Simulation summary

Q: What does RPA@r2SCAN give for AgTi7 (Fm-3m)?
A: The formation energy per atom is 0.11 eV/atom.

Q: What does LAK give for ZrGeO$_4$ (Cm) (with the lattice vectors of TiGeO$_4$)?
A: The electron effective mass is 0.62 m_e.

Q: What does HSE06 give for IrAgCuAl$_5$ (P3m1) (remark: doubtful: it includes the strain energy of another functional's geometry)?
A: The formation energy per atom is -0.37 eV/atom.

Q: What does LDA give for BiSbTe3 (C2/m) (remark: doubtful: it includes the strain energy of another functional's geometry)?
A: The formation energy per atom is -0.01 eV/atom.

Q: What does SevenNet-0 (machine-learned potential) give for Hf$_2$PtGe (P2$_1$/m)?
A: The lowest ω$_{opt}$(Γ) (< 0 if imaginary) is 46.95 cm⁻¹.

In the lab, C16H6S6 (C2/c) shows a = 33.689, b = 3.883, c = 11.105 Å (160 K, X-ray diffraction, on the paper's own axes).
Task: estimate the r2SCAN+D3(BJ) result for C$_{16}$H$_6$S$_6$ (C2/c) (1.5 GPa).
Answer: cell parameter a 33.10 Å, lattice constant b 3.705 Å, unit-cell parameter c 10.76 Å, theoretical density 2.003 g/cm3, mean NN distance 1.330 Å and minimum first-shell coordination distance d$_{min}$ of S 1.718 Å

Task: estimate the HSE06 result for LaRu3B2 (P6/mmm).
Answer: theoretical band-gap energy 0.00 eV

Measurements on ZrS3 (P21/m) find a hole mass of 0.87 m_e (along b, nano-ARPES).
Task: estimate the EV93 result for ZrS$_3$ (Cmcm).
Answer: m$_h$* (harmonic average over directions) 1.024 m_e